DFT results

Cs2NaNbS4 in I-42m by GW (G0W0@r²SCAN) → theoretical energy band gap 4.01 eV
tetragonal ZnLi₂F₄ in I4̄2m by DFT-HSE06 → theoretical energy band gap 7.48 eV
tetragonal Tl₂Na₂OBr₂ in I4/mmm by DFT-HSE06 → theoretical energy band gap 3.18 eV
SbF3 in Ama2, start: r²SCAN by GW (G0W0@r²SCAN) → theoretical energy band gap 7.52 eV [experiment: optical gap 4.3 eV (UV-vis-NIR absorption edge)]
triclinic La₆BiO₁₃Se₄H in P1 by DFT-r2SCAN → theoretical energy band gap 1.17 eV
hexagonal AlV₂Hf₂C₂N in P6₃/mmc by DFT-r2SCAN → theoretical energy band gap 0.00 eV
smithsonite (ZnCO₃) by DFT-HSE06 → theoretical energy band gap 5.83 eV
trigonal Sn₂K₃O₃Br in P3̄m1 by DFT-HSE06 → theoretical energy band gap 3.18 eV
cubic ZnAg₂Tm in Fm3̄m by DFT-r2SCAN (remark: 4f levels left out) → theoretical energy band gap 0.00 eV
orthorhombic AlHgS₂ in Pbam by DD-RSH-CAM with spin-orbit coupling → theoretical energy band gap 3.01 eV
cubic PbB₂H₈ in Pa3̄ by DFT-HSE06 → theoretical energy band gap 4.49 eV
tetragonal GaInMgTe₄ in I4̄, start: r²SCAN by GW (G0W0@r²SCAN) → theoretical energy band gap 1.81 eV